Simulation summary

Crystal	Space group	Case	Method	Remark	V/N [Å³ per atom]	experiment
H2NbS6Ta	R3	-	PBE+D3(BJ)	-	16	-
CrVO4-type vanadium(III) orthophosphate	Cmcm	-	GGA-PBE	not the ground state	11	volume 10.65 Å³/atom (diffraction)
Pd2Ni2AuIn5	Pm	-	PET-MAD-S 1.6 (machine-learned potential)	-	19	-
Cu4O8SiSn	P2/m	-3% biaxial strain in the (001) plane	PET-OMat-S (machine-learned potential)	-	10	-
MgZnO2	P-4m2	-0.8% biaxial strain in the (110) plane	rigid-ion Morse (force field)	-	12	-
Cu2GePbSe4	I-4	-	RPBE	-	28	-
magnesium monoxide (MgO)	-	-	PET-OMAD-S (machine-learned potential)	-	9	volume 9.34 Å³/atom (diffraction)
KLaZr2O6	Amm2	-	AM05	-	14	-